Within DD-RSH-CAM, BeHgZnCdS$_4$ (Cm) is found to have a calculated electronic band gap of 2.60 eV.
Within r2SCAN+D3(BJ), PtTa$_2$Te$_6$ (C2/m) is found to have a calculated electronic band gap of 0.00 eV.
Tl2AgSb (Amm2) (at 1 GPa) was studied in SevenNet-l3i5 (machine-learned potential), where its mean atomic volume equals 29.1 Å³/atom.
Within r2SCAN meta-GGA, Nb$_3$MoN$_4$ (P$\bar{6}$m2) (+0.5% biaxial strain parallel to (0001)) is found to have a perpendicular strain ε$_⊥$ along the (0001) normal of -0.276 %.
KAg$_3$ZrSe$_2$S$_2$ (Cmm2) (+1% biaxial strain parallel to (001)) was studied in r2SCAN meta-GGA, where its mean atomic volume equals 28.3 Å³/atom.
Within r2SCAN meta-GGA, CsAgC2 (P42/mmc) is found to have a CBM effective mass of 0.45 m0.
Within r2SCAN meta-GGA, ilmenite NiTiO$_3$ (R$\bar{3}$) is found to have a hole conductivity effective mass (directional harmonic mean) of 1.559 m0 and a highest spin magnetic moment among all atomic sites of 1.643 μB. When NiTiO3 (R-3) is measured, the ordered moment is 2.25 μB (powder, for Ni, neutron diffraction).
Within r2SCAN meta-GGA, LaNi4Ag (F-43m) is found to have an electronic density of states near the Fermi level (within about 0.2 eV) of 1.054 states/eV per atom, a Voigt–Reuss–Hill shear modulus of 49.24 GPa, an aggregate Young's modulus Y (VRH) of 131.5 GPa, an elastic stiffness c11 of 188.6 GPa, an elastic stiffness c12 of 104.9 GPa and an elastic stiffness c44 of 54.89 GPa.